Computed values

[r2SCAN] CrFePtNi (Pmm2), +0.75% biaxial strain in the (100) plane: magnetic moment = 0.02 μB/atom
[LDA] SbInSeTe2 (R3m) (remark: doubtful: it includes the strain energy of another functional's geometry): formation energy = -0.24 eV/atom
[GFN1-xTB (tight binding)] SnSi4C5 (R3m), +3% biaxial strain parallel to (0001): hole mass (harmonic mean over directions) = 1.965 m_e, energy relative to the unstrained cell = 30.25 meV/atom, mean in-plane stress, positive in tension = 13.14 GPa
[rev-vdW-DF2] C (carbon) (R-3m), initialized in form 1 of R-3m: volume = 9.0 Å³/atom [expt.: C (Fd-3m): volume 5.67 Å³/atom (323 K, diffraction)]
[PBE+D4] In3GaAs2Sb2 (P-4m2), -0.75% biaxial strain parallel to (001): computed band gap = 0.00 eV
[PET-MAD-S 1.6 (machine-learned potential)] zinc-blende mercury(II) selenide (F-43m), +1.2% biaxial strain parallel to (111): volume = 30.2 Å³/atom [expt.: unstrained HgSe (F-43m): volume 28.15 Å³/atom (diffraction)]
[r2SCAN] RuO2 (ruthenium oxide) (P42/mnm), +1.2% biaxial strain parallel to (001): density of states within about 0.2 eV of the Fermi level = 0.525 states/eV per atom
[PBEsol] RbLiTa2O6 (Fm-3m), P = 10 GPa: computed smallest direct gap = 2.219 eV